1T-HfSe2 [P-3m1] / HSE06@PBE / calculated band gap: 1.03 eV; vs measured: band gap = 1.1 eV
Cd1 Pb1 Te2 [No. 115], same cell size and shape as CdHgTe2 / PBE / calculated band gap: 0.39 eV
Cu9 Ni1 [No. 187], uniaxial [11-20] strain of +1% / PBEsol / calculated band gap: 0.00 eV; vs measured: unstrained Cu0.9Ni0.1 (alloy): band gap = 0 eV (metallic, no gap)
C2 Mo1 Si1 [No. 115] / TPSS / calculated band gap: 0.00 eV